Experimentally, VAl3 (I4/mmm) has a = 3.78, c = 8.321 Å (diffraction). DFT (PBEsol) predicts that D022 VAl3 (I4/mmm) has an a-axis length of 3.738 Å, a lattice constant c of 8.246 Å, a volumetric mass density of 3.801 g cm⁻³, an average distance from each atom to its closest neighbor of 2.643 Å, a minimum first-shell distance around V of 2.643 Å and a maximum distance from V to its first-shell neighbors of 2.783 Å. As measured, Pt3In (Pm-3m) has a = 3.99 Å (Cu3Au type) and a density of 18.33 g/cm³ (yixunite). DFT (PBEsol) predicts that L12 Pt3In (Pm-3m) has an a-axis length of 3.993 Å, a volumetric mass density of 18.26 g cm⁻³, an average distance from each atom to its closest neighbor of 2.823 Å, a minimum first-shell distance around In of 2.823 Å and a maximum distance from In to its first-shell neighbors of 2.823 Å. Measurements on unstrained NaRhO2 (R-3m) find a = 3.097, c = 15.527 Å (diffraction). DFT (PBEsol) predicts that O3-NaRhO2 ((0001)-plane biaxial strain: -4.5%) has an a-axis length of 2.981 Å, a lattice constant c of 15.92 Å, a volumetric mass density of 6.417 g cm⁻³, an average distance from each atom to its closest neighbor of 2.109 Å, a minimum first-shell distance around O of 2.036 Å and a maximum distance from O to its first-shell neighbors of 2.036 Å. Experimentally, unstrained Li3P (Na3As type, P63/mmc) has a = 4.273, c = 7.595 Å. Experimentally, unstrained Li3P (hexagonal, P63/mmc) has a density of 1.43 g/cm³. DFT (PBEsol) predicts that hexagonal Li3P (P63/mmc) (-2% biaxial strain in the (0001) plane) has an a-axis length of 4.117 Å, a volumetric mass density of 1.559 g cm⁻³, a minimum first-shell distance around P of 2.377 Å and a (0001) out-of-plane strain of 0.166 %. When BaAlGeH (P3m1) is measured, a = 4.345 Å (powder diffraction). DFT (PBEsol) gives BaAlGeH (P3m1) an a-axis length of 4.330 Å, a lattice constant c of 5.100 Å, a volumetric mass density of 4.771 g cm⁻³ and an average distance from each atom to its closest neighbor of 2.148 Å. When KNO3 (Pnma) at ambient pressure is measured, the density is 2.1 g/cm³ (specific gravity). When KNO3 (R3m) at ambient pressure is measured, a = 5.487, c = 9.156 Å (diffraction). DFT (PBEsol) predicts that KNO3 (R3m) (at 8 GPa) has an a-axis length of 5.251 Å, a lattice constant c of 7.260 Å, a volumetric mass density of 2.905 g cm⁻³, an average distance from each atom to its closest neighbor of 1.529 Å, a minimum first-shell distance around O of 1.255 Å and a maximum distance from O to its first-shell neighbors of 1.255 Å. Experimentally, unstrained SnO2 (cassiterite, P42/mnm) has a density of 7 g/cm³ (synthetic). Experimentally, unstrained SnO2 (rutile, P42/mnm) has a = 4.736, c = 3.185 Å. DFT (PBEsol) gives rutile SnO2 (P42/mnm) (-0.5% biaxial strain in the (001) plane) an a-axis length of 4.747 Å, a lattice constant c of 3.225 Å, a volumetric mass density of 6.888 g cm⁻³, an average distance from each atom to its closest neighbor of 2.057 Å, a minimum first-shell distance around Sn of 2.057 Å and a maximum distance from Sn to its first-shell neighbors of 2.071 Å. r2SCAN meta-GGA gives HfWRuC (hafnium tungsten ruthenium carbide) (P-6m2) an a-axis length of 3.053 Å, a lattice constant c of 13.65 Å, a volumetric mass density of 14.32 g cm⁻³ and an average distance from each atom to its closest neighbor of 2.314 Å. As measured, TiH2 (I4/mmm) has a = 3.193, c = 4.267 Å (diffraction) and a density of 3.9 g/cm³ (tetragonal). DFT (PBEsol) gives epsilon-TiH2 (I4/mmm) an a-axis length of 3.177 Å, a lattice constant c of 4.136 Å, a volumetric mass density of 3.968 g cm⁻³ and an average distance from each atom to its closest neighbor of 1.895 Å. As measured, unstrained CaZn2P2 (CaAl2Si2 type, P-3m1) has a = 4.038, c = 6.836 Å (X-ray diffraction). DFT (PBEsol) predicts that CaZn2P2 (calcium zinc phosphide) (P-3m1) (-1% uniaxial strain parallel to [0001]) has an a-axis length of 3.994 Å, a lattice constant c of 6.665 Å, a volumetric mass density of 4.198 g cm⁻³, an average distance from each atom to its closest neighbor of 2.506 Å, a minimum first-shell distance around P of 2.410 Å and a maximum distance from P to its first-shell neighbors of 2.490 Å. DFT (PBEsol) gives the Ru-Ni compound RuNi (P-3m1) an a-axis length of 2.634 Å, a lattice constant c of 8.046 Å, a volumetric mass density of 10.97 g cm⁻³ and an average distance from each atom to its closest neighbor of 2.492 Å. r2SCAN meta-GGA gives RuIrGeSi (P4mm) an a-axis length of 2.897 Å, a lattice constant c of 6.425 Å, a volumetric mass density of 12.13 g cm⁻³ and an average distance from each atom to its closest neighbor of 2.540 Å. DFT (PBEsol) gives HgZnS2 (R3m) an a-axis length of 3.956 Å, a lattice constant c of 19.66 Å, a volumetric mass density of 6.170 g cm⁻³ and an average distance from each atom to its closest neighbor of 2.376 Å. Experimentally, LiPt (P-6m2) has a = 2.728, c = 4.226 Å (diffraction). DFT (PBEsol) gives the Li-Pt compound LiPt (P-6m2) an a-axis length of 2.723 Å, a lattice constant c of 4.194 Å, a volumetric mass density of 12.46 g cm⁻³ and an average distance from each atom to its closest neighbor of 2.621 Å. When ZnSe (F-43m) at ambient pressure is measured, a = 5.669 Å (300 K). When ZnSe (zincblende, F-43m) at ambient pressure is measured, the density is 5.261 g/cm³. DFT (PBEsol) predicts that ZnSe (zinc selenide) (3 GPa) has an a-axis length of 5.553 Å, a volumetric mass density of 5.600 g cm⁻³, an average distance from each atom to its closest neighbor of 2.404 Å, a minimum first-shell distance around Zn of 2.404 Å, a maximum distance from Zn to its first-shell neighbors of 2.404 Å and a volume strain εV of -4.058 %. DFT (PBEsol) predicts that B2AsSb (R3m) (-0.75% uniaxial strain parallel to [0001]) has an a-axis length of 3.543 Å, a lattice constant c of 17.24 Å, a volumetric mass density of 5.800 g cm⁻³, an average distance from each atom to its closest neighbor of 2.107 Å, a minimum first-shell distance around B of 2.043 Å and a maximum distance from B to its first-shell neighbors of 2.257 Å.